Calculated properties

In4Se3S [P-3m1, no. 164], neutral selenium vacancy defect (site 1 of 3), 48-atom cell by r2SCAN+D3(BJ) => calculated largest energy gap near the Fermi level 0.833 eV, calculated ε(lowest unoccupied) − ε(highest occupied) 0.833 eV
In3AlPAs3 [Pmm2, no. 25], aluminum-site gallium, 1 in 4 by DFT-r2SCAN => calculated largest energy gap near the Fermi level 0.648 eV, calculated ε(lowest unoccupied) − ε(highest occupied) 0.648 eV
InGaPAs [P2, no. 3], neutral phosphorus vacancy defect (site 1 of 2), 24-atom cell by DFT-HSE06 (remark: doubtful: the run may have ended in a false, metastable or unconverged electronic or spin state) => calculated largest energy gap near the Fermi level 0.668 eV, calculated ε(lowest unoccupied) − ε(highest occupied) 0.000 eV, total spin moment per cell 0.000 μB, largest atomic spin magnetic moment 0.000 μB
BeH2O2 [P212121], Se substituting for O (site 2 of 2), 1 in 16 by HISS (remark: doubtful: the cell isn't fully relaxed) => calculated largest energy gap near the Fermi level 5.740 eV, calculated ε(lowest unoccupied) − ε(highest occupied) 5.740 eV
FrNiBr3 [P63/mmc, no. 194], neutral bromine antisite on the nickel site, 30-atom cell by HSE03 => calculated largest energy gap near the Fermi level 1.634 eV, calculated ε(lowest unoccupied) − ε(highest occupied) 1.286 eV, total spin moment per cell 13 μB, largest atomic spin magnetic moment 1.639 μB
InAl4P2As3 [I-4m2, no. 119], indium-site cadmium, 1 in 5 by DFT-HSE06 => calculated largest energy gap near the Fermi level 1.642 eV, calculated ε(lowest unoccupied) − ε(highest occupied) 0.000 eV, largest atomic spin magnetic moment 0.077 μB
germanium monoxide (GeO) [Pca21, no. 29], oxygen-site phosphorus, 1 in 16 by LC-ωPBE (remark: doubtful) => calculated largest energy gap near the Fermi level 5.340 eV
tristrontium aluminate (Sr3Al2O6) [I4/mmm, no. 139], oxygen-site phosphorus (next to 2 Al), 1 in 24 by vdW-DF => calculated largest energy gap near the Fermi level 0.686 eV, calculated ε(lowest unoccupied) − ε(highest occupied) 0.686 eV; vs measured: undoped Sr3Al2O6 (Pa-3): band gap = 6.3 eV
BiSF, sulfur-site oxygen in a sheet, 8.33% O by DFT-HSE06 => calculated largest energy gap near the Fermi level 2.760 eV, calculated ε(lowest unoccupied) − ε(highest occupied) 2.760 eV
RbInAs [C2/m, no. 12] by DFT-HSE06 => calculated largest energy gap near the Fermi level 0.859 eV, calculated ε(lowest unoccupied) − ε(highest occupied) 0.859 eV
HfZr2Pt4Sb4 [Fmm2, no. 42] by DD-RSH-CAM => calculated largest energy gap near the Fermi level 1.102 eV, calculated ε(lowest unoccupied) − ε(highest occupied) 1.102 eV
Tl2TiFCl4 [P4/mmm, no. 123], chlorine-site bromine, 1 in 16 by DFT-HSE06 => calculated largest energy gap near the Fermi level 2.311 eV, calculated ε(lowest unoccupied) − ε(highest occupied) 2.311 eV, total spin moment per cell 4 μB, largest atomic spin magnetic moment 0.758 μB
In3Al3P2As4 [C222, no. 21], arsenic-site sulfur, 25% S by DFT-HSE06 => calculated largest energy gap near the Fermi level 1.602 eV, calculated ε(lowest unoccupied) − ε(highest occupied) 0.000 eV
In2Al2NP3 [Pmm2] by PBE0 => calculated largest energy gap near the Fermi level 1.463 eV, calculated ε(lowest unoccupied) − ε(highest occupied) 1.463 eV
AgZn2GaSe4 [Pm, no. 6], gallium-site germanium, 1 in 4 by r2SCAN50 (remark: doubtful) => calculated largest energy gap near the Fermi level 2.307 eV
chalcopyrite ZnGeP2 [I-42d], Se substituting for Ge, 25% Se by DFT-HSE06 => calculated largest energy gap near the Fermi level 0.292 eV, calculated ε(lowest unoccupied) − ε(highest occupied) 0.292 eV; vs measured: undoped ZnGeP2 (chalcopyrite, I-42d): band gap = 2.2 eV (0 K, direct)
Mg3Zn3S2Te4 [P1, no. 1], magnesium-site bismuth (next to 2 S and 2 Te), 1 in 9 by DFT-r2SCAN => calculated largest energy gap near the Fermi level 1.035 eV, calculated ε(lowest unoccupied) − ε(highest occupied) 0.555 eV
Rb2NaInF6 [Fm-3m], Li substituting for Na, 1 in 4 by r2SCAN+rVV10 => calculated largest energy gap near the Fermi level 6.487 eV, calculated ε(lowest unoccupied) − ε(highest occupied) 6.487 eV
NaTl2MnCl6 [I4/m, no. 87], neutral thallium self-interstitial, 30-atom cell by DFT (LDA) (remark: doubtful) => calculated largest energy gap near the Fermi level 0.533 eV
Ca2VMnO7 [Cm, no. 8] by HISS => calculated largest energy gap near the Fermi level 4.030 eV, calculated ε(lowest unoccupied) − ε(highest occupied) 4.030 eV, largest atomic spin magnetic moment 1.647 μB
chalcopyrite copper aluminum ditelluride by WC => calculated largest energy gap near the Fermi level 1.061 eV, calculated ε(lowest unoccupied) − ε(highest occupied) 1.061 eV; vs measured: band gap = 2.06 eV
CdClI, chlorine-site fluorine in a sheet, 1 in 12 by DFT-HSE06 => calculated largest energy gap near the Fermi level 3.840 eV, calculated ε(lowest unoccupied) − ε(highest occupied) 3.840 eV
BTO (BaTiO3) [C2221, no. 20], oxygen-site selenium (site 3 of 5), 1 in 18 by DFT-PBEsol => calculated largest energy gap near the Fermi level 0.735 eV, calculated ε(lowest unoccupied) − ε(highest occupied) 0.735 eV; vs measured: undoped BaTiO3 (tetragonal, P4mm): band gap = 3.3 eV
TlSbP2S6 [P21, no. 4], thallium-site cadmium, 1 in 4 by HSEsol => calculated largest energy gap near the Fermi level 1.372 eV, calculated ε(lowest unoccupied) − ε(highest occupied) 1.372 eV, total spin moment per cell 1 μB, largest atomic spin magnetic moment 0.333 μB; vs measured: undoped TlSbP2S6 (P21): band gap = 2.34 eV (powder, diffuse reflectance)